Computed values

* 4Hb-tantalum(IV) sulfide, free-standing 2D crystal, 3-layer slab: rVV10 work function 5.22 eV [experiment: TaS2 (P-3m1): work function 5.2 eV]
* Pd5Zn4Al (P4/mmm), (110) surface, 4.4 Å film: optB88-vdW density of states within about 0.2 eV of the Fermi level 0.433 states/eV per atom
* Nb2S11SeTa2 (Pm, No. 6): r2SCAN+rVV10 median energy of the optical transitions 2.929 eV
* Ge2IrLa3Sn3 (P-62m, No. 189): r2SCAN volume 25.2 Å³/atom
* Co3Ru(10-10) surface (P-3m1, No. 164), film thickness 6.7 Å: HSEsol calculated band gap 0.00 eV
* ordered Al0.5Ga0.5N (Cm, No. 8): r2SCAN lattice constant a 5.449 Å, lattice constant b 3.146 Å, lattice constant c 10.18 Å, density 4.744 g/cm³, mean distance to the nearest neighbour 1.909 Å, mean distance from Ga to its 4 nearest neighbours 1.940 Å
* Ga2STe2(1 0 0) surface (Imm2, No. 44), film thickness 12.3 Å: LDA calculated band gap 1.49 eV
* Mn2O6Pb(11-20) surface (P-31m, No. 162), film thickness 7.4 Å: r2SCAN (remark: not the ground state) work function 6.57 eV
* Ag5Cu4(10-10) surface (P31m, No. 157), film thickness 12.4 Å: MEAM (force field) surface energy 0.92 J/m2
* Ga2IrSr2(0 1 0) surface (C2/m, No. 12), film thickness 8.7 Å: r2SCAN work function 3.03 eV
* Ag2GeHgO2Te2 (C2, No. 5): MACE-MPA-0 (machine-learned potential) bulk modulus 41 GPa
* AgAuZr4 (P4/mmm, No. 123): r2SCAN+D3(BJ) formation energy -0.28 eV/atom
* AgZnIn (P3m1), neutral Ag vacancy, 27-atom cell, from the pure elements: HSE06 (remark: doubtful: it includes the strain energy of another functional's geometry) formation energy 0.61 eV
* AsScTe (Pnma, No. 62): MACE-MPA-0 (machine-learned potential) shear modulus (Hill average) 36.11 GPa, Young's modulus (Hill average) 89.65 GPa, Poisson's ratio (Hill average) 0.241, longitudinal speed of sound in a polycrystal 4.191 km/s, transverse speed of sound in a polycrystal 2.448 km/s, elastic Debye temperature 285.3 K
* NaLiNb2Se4 (P-3m1), (10-10) surface, 15.1 Å film: HSE06 calculated band gap 0.00 eV
* Mg3V2O8 (Cmce), Sb substituting for Mg (site 2 of 2), 1 in 6: r2SCAN+D3(BJ) substitution energy 6.27 eV